First-principles data

| compound | symmetry | case | theory | V/N [Å3/atom] | observed |
|---|---|---|---|---|---|
| CO2 | P6322 | - | SevenNet-0 (machine-learned potential) | 9.1 | CO2 (Pa-3): volume 14.82 Å³/atom (150 K, diffraction) |
| Ge2Ni3RuSi2 | Pm | - | PET-OMat-S (machine-learned potential) | 13.3 | - |
| Co2Ni3Si10 | R-3m | - | DFT (PBEsol) | 12.7 | - |
| CoNiSi4 | R-3m | - | DFT (PBEsol) | 12.6 | - |
| O5Ta2 | Cmmm | P2/m symmetry prior to optimization | WC | 13.8 | O5Ta2 (Pmmm): volume 12.73 Å³/atom (diffraction) |
| AuInSn | Amm2 | +1% uniaxial strain along [001] | DFT (PBEsol) | 24.0 | - |
| GaNi6Sn | P-6m2 | biaxial ε∥ = +3.6%, (0001) plane | SevenNet-l3i5 (machine-learned potential) | 12.7 | - |
| SiSn | Pmma | - | MACE-MPA-0 (machine-learned potential) | 27.1 | - |
| STe3W2 | P3m1 | - | optB88-vdW | 24.5 | - |
| Si3Sn2 | R3m | - | PET-OMat-S (machine-learned potential) | 26.1 | - |
| A15 Mo3Ga | Pm-3n | - | DFT-LDA | 14.6 | volume 15.11 Å³/atom (300 K, diffraction) |
| epsilon-NTi2 | P42/mnm | - | DFT (PBEsol) | 12.1 | volume 12.37 Å³/atom (diffraction) |